DFT results

Formula & Space group & System & Functional & Remark & Result & experiment \\
\hline
hexagonal cobalt monotelluride (CoTe) & P6$_3$/mmc, no. 194 & on the lattice of CrTe & HSE06 & - & largest single-site spin moment (m$_{max}$) 2.689 Bohr magnetons & - \\
monoclinic ordered VI$_{0.75}$Br$_{1.25}$ & Cm, no. 8 & - & DD-r²SCANH & not the ground state & largest single-site spin moment (m$_{max}$) 2.751 Bohr magnetons & - \\
monoclinic gadolinium disilicate (Gd$_2$Si$_2$O$_7$) & C2/m, no. 12 & -0.75% biaxial strain in the (100) plane & mTASK & - & largest single-site spin moment (m$_{max}$) 6.772 Bohr magnetons & - \\
tetragonal Mg$_2$Mn$_2$SeTe$_3$ & P-4m2, no. 115 & - & LDA & not the ground state & largest single-site spin moment (m$_{max}$) 4.747 Bohr magnetons & - \\
hexagonal vanadium(II) selenide (VSe) & P6$_3$/mmc, no. 194 & -1% uniaxial strain along [0001] & HSE06 & not the ground state & largest single-site spin moment (m$_{max}$) 2.736 Bohr magnetons; strain energy 0.756 meV/atom; σ$_{uniaxial}$ (tensile > 0) -1.249 GPa & - \\
α-AuO$_2$F$_6$ & - & at 1 GPa & BEEF-vdW & - & largest single-site spin moment (m$_{max}$) 0.463 Bohr magnetons & - \\
triclinic AgMnInTe$_3$ & P1, no. 1 & - & HSE06 & - & largest single-site spin moment (m$_{max}$) 4.459 Bohr magnetons & - \\
CaMo2O4 & I41/amd & +3.6% uniaxial strain along [100], other dimensions held & PBEsol & - & largest single-site spin moment (m$_{max}$) 1.182 Bohr magnetons; strain energy 16.10 meV/atom; σ$_{uniaxial}$ (tensile > 0) 12.10 GPa & - \\
monoclinic nickel thiogallate (NiGa$_2$S$_4$) & C2/m, no. 12 & - & r²SCAN+rVV10 & - & largest single-site spin moment (m$_{max}$) 1.413 Bohr magnetons & - \\
trigonal BaV$_2$F$_6$ & P-31m, no. 162 & - & r2SCAN & not the ground state & largest single-site spin moment (m$_{max}$) 2.437 Bohr magnetons & - \\
Cl3NaNi & No. 148 & - & r2SCAN & - & largest single-site spin moment (m$_{max}$) 1.625 Bohr magnetons & - \\
rhombohedral La$_2$InFeO$_6$ & R-3, no. 148 & - & LDA & not the ground state & largest single-site spin moment (m$_{max}$) 4.095 Bohr magnetons & - \\
defect chalcopyrite manganese selenogallate & - & -3.6% biaxial strain in the (001) plane, other dimensions held & HSE06 & - & largest single-site spin moment (m$_{max}$) 4.496 Bohr magnetons; strain energy 16.98 meV/atom; average in-plane stress (σ$_{xx}$ + σ$_{yy}$)/2 (tensile > 0) -3.203 GPa & unstrained MnGa2Se4 (I-4): ordered moment 4.8 μB (for Mn, neutron powder diffraction at 4.2 and 3 K) \\
trigonal CsScMnCl$_6$ & P312, no. 149 & - & r2SCAN & - & largest single-site spin moment (m$_{max}$) 4.570 Bohr magnetons & - \\
zircon-type gadolinium(III) arsenate & - & +3.38% shear strain between [110] and [001] & SOGGA11 & - & largest single-site spin moment (m$_{max}$) 6.784 Bohr magnetons; strain energy 1.717 meV/atom; shear stress τ 1.076 GPa & - \\
tetragonal calcium ferrate(VI) (CaFeO$_4$) & I-4, no. 82 & on the lattice of CaRuO4 & PBEsol+SOC & - & largest single-site spin moment (m$_{max}$) 1.179 Bohr magnetons; maximum on-site orbital magnetic moment (absolute value) 0.022 Bohr magnetons & - \\